Computed values

Within HISS, a two-dimensional (2D) nanosheet of Hf3ZrTiSe10 is found to have a calculated maximum gap around the Fermi energy of 1.325 eV and a calculated gap between the highest occupied and lowest unoccupied levels of 1.325 eV.
Cu2GaAlTe4 in I-4 was studied in HSE, where its calculated maximum gap around the Fermi energy equals 1.565 eV and its calculated gap between the highest occupied and lowest unoccupied levels equals 1.565 eV. As measured, Cu2GaAlTe4 (alloy, I-42d) has a band gap of 1.42 eV (nanostructure).
The point defect Ga_W (site 1 of 2) in γ-WO3 (1 in 8) was studied in r²SCAN0 (remark: doubtful), where its calculated maximum gap around the Fermi energy equals 2.784 eV. Experiment gives undoped WO3 (monoclinic, P21/c) a band gap of 2.8 eV.
The point defect Hg_Zn in K2ZnGe2O6 in C2221 (1 in 4) was studied in GW (G0W0 from r²SCAN), where its calculated maximum gap around the Fermi energy equals 4.899 eV and its calculated gap between the highest occupied and lowest unoccupied levels equals 4.899 eV.
Within HISS, the point defect Se_N (next to 1 C) in rutile-like CoC4N6 (1 in 24) is found to have a calculated maximum gap around the Fermi energy of 2.521 eV, a calculated gap between the highest occupied and lowest unoccupied levels of 2.521 eV, a M_tot per cell of 5 μB and a maximum local spin moment of 1.321 μB.
Within optB88-vdW, the point defect As_P^× (site 2 of 2) in GaAl6P4As3 in Imm2 (28-atom cell) is found to have a calculated maximum gap around the Fermi energy of 1.242 eV and a calculated gap between the highest occupied and lowest unoccupied levels of 1.242 eV.
The point defect N_O in Lu2O2S in P-3m1 (1 in 12) was studied in PBE0, where its calculated maximum gap around the Fermi energy equals 2.478 eV, its calculated gap between the highest occupied and lowest unoccupied levels equals 2.143 eV, its M_tot per cell equals 1 μB and its maximum local spin moment equals 0.517 μB. Experiment gives undoped Lu2O2S (P-3m1) a band gap of 4.48 eV (powder, diffuse reflectance).
Re substituting for Nb in KNbO3 in Pm (1 in 6) was studied in HSE, where its calculated maximum gap around the Fermi energy equals 2.134 eV and its calculated gap between the highest occupied and lowest unoccupied levels equals 0.000 eV.